{"formula": "InYN2", "sg": "No. 164", "case": "under an applied pressure of 6 GPa", "xc": "PBEsol", "hole effective mass (harmonic mean over directions) [m₀]": 0.422}
{"formula": "Ga5AlP6", "sg": "P3m1", "case": "-1% uniaxial strain along [1-100]", "xc": "PBE", "hole effective mass (harmonic mean over directions) [m₀]": 0.270, "ΔE vs. the undeformed cell [meV per atom]": 0.909, "longitudinal stress in uniaxial tension (+) or compression (−) [GPa]": -1.312}
{"formula": "CdBe3S3Se", "sg": "No. 160", "case": "lattice fixed to that of Be3ZnS3Se", "xc": "PBEsol", "hole effective mass (harmonic mean over directions) [m₀]": 0.493}
{"formula": "Ag6GeMoS8", "sg": "No. 6", "xc": "PBE", "remark": "doubtful", "hole effective mass (harmonic mean over directions) [m₀]": 0.761}
{"formula": "GeSiO4", "sg": "No. 14", "xc": "r2SCAN", "hole effective mass (harmonic mean over directions) [m₀]": 1.282}
{"formula": "BiMnNa", "sg": "No. 129", "case": "-0.75% biaxial strain parallel to (110)", "xc": "TASK", "hole effective mass (harmonic mean over directions) [m₀]": 0.321, "largest single-site spin moment (m_max) [μB]": 4.329, "measured": "unstrained BiMnNa (P4/nmm): ordered moment 4.5 μB (powder, for Mn, 16 K, neutron diffraction)"}
{"formula": "WMo3Se8", "sg": "No. 25", "xc": "r²SCAN+rVV10", "hole effective mass (harmonic mean over directions) [m₀]": 0.845}
{"formula": "Hf2ScNaO6", "sg": "No. 25", "case": "under an applied pressure of 4.5 GPa", "xc": "PBEsol", "remark": "doubtful", "hole effective mass (harmonic mean over directions) [m₀]": 1.826}
{"formula": "AlGa2BN4", "sg": "No. 25", "xc": "LDA", "hole effective mass (harmonic mean over directions) [m₀]": 1.453}
{"formula": "Mg3CdHgSSe4", "sg": "Pm", "case": "+2.4% biaxial strain in the (001) plane", "xc": "PBEsol", "hole effective mass (harmonic mean over directions) [m₀]": 0.238, "ΔE vs. the undeformed cell [meV per atom]": 7.790, "half-trace of the in-plane stress tensor (compression negative) [GPa]": 1.995}
{"formula": "Ti3HfO8", "sg": "No. 12", "case": "+1.5% axial strain in the [001] direction", "xc": "WC", "hole effective mass (harmonic mean over directions) [m₀]": 3.111}
{"formula": "15R-carborundum", "case": "-1.2% biaxial strain parallel to (0001)", "xc": "LDA", "hole effective mass (harmonic mean over directions) [m₀]": 0.753, "measured": "unstrained SiC (6H, P63mc): hole mass 1 m_e (single overall value)"}
{"formula": "Zn3Cd2Te5", "sg": "No. 160", "xc": "rSCAN", "hole effective mass (harmonic mean over directions) [m₀]": 0.265}
{"formula": "alpha-plumbous fluoride", "case": "(010) in-plane biaxial strain of +1%, no out-of-plane cell relaxation", "xc": "PBE", "remark": "doubtful", "hole effective mass (harmonic mean over directions) [m₀]": 1.643}
{"formula": "Ga3AlSbP3", "sg": "No. 160", "xc": "r2SCAN", "hole effective mass (harmonic mean over directions) [m₀]": 0.210}
{"formula": "tungsten(VI) sulfide", "sg": "No. 130", "xc": "PBE", "hole effective mass (harmonic mean over directions) [m₀]": 0.991}
{"formula": "MoW3S8", "sg": "Imm2", "case": "+1.6% biaxial strain in the (001) plane, other dimensions held", "xc": "optB88-vdW", "hole effective mass (harmonic mean over directions) [m₀]": 0.675}
{"formula": "Pb3Ti2SnO9", "sg": "Pm", "xc": "PBE", "remark": "doubtful", "hole effective mass (harmonic mean over directions) [m₀]": 0.685}
{"formula": "Zr3PbBa2O9", "sg": "No. 123", "case": "under an applied pressure of 5 GPa", "xc": "PBEsol", "remark": "doubtful", "hole effective mass (harmonic mean over directions) [m₀]": 1.576}
{"formula": "CdSc2O4", "sg": "Fd-3m", "xc": "WC", "remark": "doubtful", "hole effective mass (harmonic mean over directions) [m₀]": 0.870}
{"formula": "scandium sesquioxide", "sg": "No. 12", "xc": "PBEsol", "hole effective mass (harmonic mean over directions) [m₀]": 2.574, "highest Gamma-point phonon wavenumber of the calculated cell [cm⁻¹]": 664.9}
{"formula": "RbAu", "sg": "Pm-3m", "xc": "PBE+SOC", "hole effective mass (harmonic mean over directions) [m₀]": 0.200}
{"formula": "GaIn3Se2S2", "sg": "No. 156", "case": "(0001) in-plane biaxial strain of -3%, no out-of-plane cell relaxation", "xc": "PBEsol+D3(BJ)", "hole effective mass (harmonic mean over directions) [m₀]": 0.252}
{"formula": "WAl6O12", "sg": "No. 148", "xc": "PBEsol", "remark": "doubtful", "hole effective mass (harmonic mean over directions) [m₀]": 0.988}